{"compound": "tin monosulfide", "space_group": "No. 36", "system": "under an applied pressure of 2 GPa", "method": "vdW-DF", "cell volume per atom [Å^3/atom]": 26.5, "expt.": "SnS (Pnma) at ambient pressure: volume 24.54 Å³/atom (diffraction)"}
{"compound": "GaZnBaSi₂", "space_group": "No. 119", "method": "vdW-DF3-opt1", "remark": "doubtful: it includes the strain energy of another functional's geometry", "formation energy per atom [eV atom⁻¹]": -0.33}
{"compound": "ScBa₂SbO₆", "space_group": "No. 225", "method": "PET-OMAD-S (machine-learned potential)", "remark": "without LO-TO splitting", "highest phonon wavenumber at q = 0 (without LO–TO splitting) [1/cm]": 725}
{"compound": "C₃BrN", "space_group": "No. 11", "system": "constrained to the C₃ClN lattice", "method": "HSE06+D3", "average nearest-neighbour interatomic distance [Å]": 1.299, "average distance from the Br site to its first coordination shell [Å]": 1.762}
{"compound": "Al₃NiRu₂", "space_group": "No. 65", "system": "constrained to the Ru₂PtAl₃ lattice", "method": "r²SCAN", "average nearest-neighbour interatomic distance [Å]": 2.566, "mean distance d_avg of the 14 nearest atoms from the Ni site [Å]": 2.761}
{"compound": "BaZrPb2O6", "space_group": "P4mm", "method": "GGA-PBEsol", "remark": "without LO-TO splitting", "highest phonon wavenumber at q = 0 (without LO–TO splitting) [1/cm]": 678}
{"compound": "MnIrCo4", "space_group": "F-43m", "method": "HSE", "total magnetic moment per atom [μ_B/atom]": 2.13}
{"compound": "cubic antiperovskite Na₃OI", "method": "OFR2", "cell volume per atom [Å^3/atom]": 19.9}
{"compound": "BeK₂Cs₂As₂", "space_group": "No. 166", "method": "r²SCAN", "directional harmonic mean hole mass ⟨1/mh*⟩⁻¹ [m_e]": 1.619}
{"compound": "RuVGe", "space_group": "No. 187", "method": "PET-MAD-S 1.6 (machine-learned potential)", "cell volume per atom [Å^3/atom]": 14.0}
{"compound": "LiK₂Sb", "space_group": "No. 216", "method": "HSE", "effective mass of electrons [m_e]": 0.15}
{"compound": "Nb2O2IBr3", "space_group": "P1", "system": "+2% uniaxial strain along [010]", "method": "CHGNet 0.3.0+D3(BJ) (machine-learned potential)", "strain energy per atom [meV/atom]": 1.357, "uniaxial tensile stress (negative in compression) [GPa]": 0.844}
{"compound": "Na2YBiO4", "space_group": "P2/m", "system": "at 5 GPa", "method": "GGA-PBEsol", "lowest ω_opt(Γ) (< 0 if imaginary) [1/cm]": 76.87, "relative permittivity εr (electronic contribution, averaged over directions)": 4.568, "directionally averaged long-wavelength refractive index": 2.137}
{"compound": "PbCuTi₂", "space_group": "No. 123", "method": "r²SCAN", "average DOS within approximately ±0.2 eV of the Fermi level [states/eV per atom]": 0.943, "average vF [10⁵ m/s]": 3.203}
{"compound": "LaTaO4", "space_group": "Cmc21", "method": "r2SCAN+D3(BJ)-ATM", "relative permittivity εr (electronic contribution, averaged over directions)": 4.692, "directionally averaged long-wavelength refractive index": 2.166, "expt.": "LaTaO4 (monoclinic P21/c): electronic permittivity 4.63 (ceramic, 300 K, infrared reflectivity fit)"}
{"compound": "lead thiosilicate", "space_group": "No. 11", "method": "HSE", "lowest ω_opt(Γ) (< 0 if imaginary) [1/cm]": -68.35}
{"compound": "BaSrSnO4", "space_group": "Cmcm", "method": "HSE", "calculated bandgap [eV]": 4.49}
{"compound": "MoOBr₂I₂", "space_group": "No. 12", "system": "+1.5% isotropic strain within the (001) plane", "method": "LAK", "average DOS within approximately ±0.2 eV of the Fermi level [states/eV per atom]": 0.236}
{"compound": "wurtzite cadmium sulfide", "system": "+2% [0001] uniaxial strain", "method": "Stillinger-Weber (force field)", "cell volume per atom [Å^3/atom]": 25.1, "expt.": "unstrained CdS (P63mc): volume 25.12 Å³/atom (diffraction)"}
{"compound": "SnZnCo₂", "space_group": "No. 225", "method": "HSE", "total magnetic moment per atom [μ_B/atom]": 0.84}
{"compound": "AuSrSb", "space_group": "No. 187", "method": "r²SCAN", "cell volume per atom [Å^3/atom]": 28.3, "expt.": "AuSrSb (P63/mmc): volume 27.40 Å³/atom (diffraction)"}
{"compound": "SnIrRuIn", "space_group": "No. 44", "method": "HISS", "calculated bandgap [eV]": 0.00}
{"compound": "TaLa₂NaS₆", "space_group": "No. 146", "method": "MACE-MPA-0+D3(BJ) (machine-learned potential)", "elastic stiffness coefficient c44 [GPa]": 16.51, "maximum phonon frequency at Γ (simulation cell) [1/cm]": 366.4, "Poisson's ratio (Hill)": 0.353, "longitudinal wave speed cL in a polycrystal [km/s]": 3.610, "transverse sound velocity vt of the polycrystalline aggregate [km/s]": 1.721, "Debye temperature ΘD from the average sound velocity [K]": 199.0}
{"compound": "VZrAs", "space_group": "No. 69", "method": "r²SCAN", "D_calc [g cm⁻³]": 7.223, "average nearest-neighbour interatomic distance [Å]": 2.642, "average distance between V and its 8 nearest neighbours [Å]": 2.626}
{"compound": "SnVZr", "space_group": "No. 139", "method": "DFT-LDA", "average DOS within approximately ±0.2 eV of the Fermi level [states/eV per atom]": 0.679}
{"compound": "Zn₃S₂Se", "space_group": "No. 157", "method": "GGA-PBEsol", "remark": "doubtful", "lattice thermal conductivity in the c direction at 300 K [W/m-K]": 16.72}
{"compound": "WMo₂Ta₃B₆", "space_group": "No. 5", "method": "GGA-PBEsol", "longitudinal wave speed cL in a polycrystal [km/s]": 6.842, "transverse sound velocity vt of the polycrystalline aggregate [km/s]": 4.044, "Debye temperature ΘD from the average sound velocity [K]": 606.6}
{"compound": "ZnNiPdCa₂", "space_group": "No. 44", "system": "under an applied pressure of 5 GPa", "method": "PET-MAD-S 1.6 (machine-learned potential)", "remark": "without LO-TO splitting", "highest phonon wavenumber at q = 0 (without LO–TO splitting) [1/cm]": 239}
{"compound": "Ga₃Sc₄N₇", "space_group": "No. 160", "method": "GGA-PBEsol", "remark": "doubtful", "εs": 74.2}
{"compound": "L12 Pt₃Zn", "space_group": "No. 221", "method": "TM", "remark": "doubtful", "average DOS within approximately ±0.2 eV of the Fermi level [states/eV per atom]": 0.887, "average vF [10⁵ m/s]": 4.116}
{"compound": "CdFeRhSc", "space_group": "No. 216", "method": "PET-OMat-S (machine-learned potential)", "bulk modulus B [GPa]": 118}
{"compound": "WAgPtNi", "space_group": "I-4m2", "method": "DFT-LDA", "calculated bandgap [eV]": 0.00}